DFT-r2SCAN gives Ca2NiPd3Ga4 (space group P-4m2) an atomic volume of 18.2 Å^3/atom. Experimentally, CuSeO4 (Pnma) has an ordered moment of 0.9 μB (for Cu, give or take 0.1, at 7.2 K, by neutron diffraction, on a powder). r²SCAN+U predicts that cupric selenate (CuSeO4) (space group C2/c, #15) has a Cu local moment of 0.72 μ_B. r²SCAN+rVV10 gives Cs2SrCl4 (space group Pbam) a first-neighbor distance r(Sr–Cl) of 2.84 angstrom and a first-neighbor distance r(Cs–Cl) of 3.38 angstrom. r²SCAN+rVV10 gives CsTl2NbO4 (space group Pmn21, #31) a Vzz at the Nb nucleus of 4.15 ×10²¹ V/m², a ηQ(Nb) of 0.45, a Nb quadrupolar coupling constant CQ (absolute value) of 32.1 MHz and a maximum niobium nuclear quadrupole resonance (NQR) frequency of 5.27 MHz. DFT-r2SCAN gives Fe3Co (space group Cmmm, #65) an ε′(633 nm) of -1.1 and an ε2 at 633 nm of 20. r²SCAN+U shifted to the HSE06 gap predicts that orthorhombic FeAlO3 has a refractive index at 589 nm for light polarized along a of 2.09, an index of refraction along b at a wavelength of 589 nm of 2.06 and a real part of the refractive index for E ∥ c at 589 nm of 2.05. DFT-r2SCAN gives ordered Mg0.5Zn0.5Ga3 (space group P4/mmm, #123) an imaginary part of the interband dielectric function at 3 eV of 14 and an imaginary part of the interband dielectric function at 5 eV of 3.1. r²SCAN+rVV10 gives Ba2SrLaS4 (space group P2/m) an elastic constant C11 of 97.5 GPa, an elastic constant C12 of 30.3 GPa, an elastic constant C13 of 42.5 GPa, an elastic constant C22 of 98.9 GPa, an elastic constant C23 of 43.5 GPa and an elastic constant C33 of 91.1 GPa. r²SCAN+rVV10 gives SbI3Br2Cl6 (space group P-1, #2) an elastic constant C45 of 0.1 GPa, an elastic constant C46 of 0.4 GPa and an elastic constant C56 of 2.3 GPa. DFT-r2SCAN gives AgCrHfS4 (space group Imma, #74) a ratio of bulk modulus to shear modulus of 2.91, a longitudinal sound velocity of 4.68 km/s, a vt of 2.27 km/s, an average elastic wave velocity vm of 2.55 km/s, a ΘD of 278 K and a minimal lattice thermal conductivity (k_min) of 0.69 W m-1 K-1. DFT-r2SCAN predicts that AuAsO3 (space group C2/m, #12) has an imaginary part of the interband dielectric function at 0.5 eV of 2.4, an imaginary part of the interband dielectric function at 0.75 eV of 0.92, an imaginary part of the interband dielectric function at 1 eV of 0.56, an imaginary part of the interband dielectric function at 1.25 eV of 0.40, an imaginary part of the interband dielectric function at 1.5 eV of 0.32 and an imaginary part of the interband dielectric function at 2 eV of 0.25. DFT-HSE06 gives K2PaCl4F2 (space group C2/m) a max abs(m) in Pa atomic spheres of 0.76 μ_B. DFT-r2SCAN predicts that Ce3NdY2N6 (space group C2/m, #12) has a ΔEf of -1.76 eV/atom. r²SCAN+rVV10 predicts that Hg2ReBr8 (space group C2/m, #12) has a conduction-band effective mass of 18.00 m0. DFT-r2SCAN predicts that ScRhAgAu (space group Pmmm, #47) has a lightness (L*) of 83, a CIE a* of -1, a CIELAB b* of 1 and a chroma (C*ab) of 1. DFT-r2SCAN gives ErZn5 (space group P63/mmc) a density of electronic states at εF of 0.25 per eV per atom.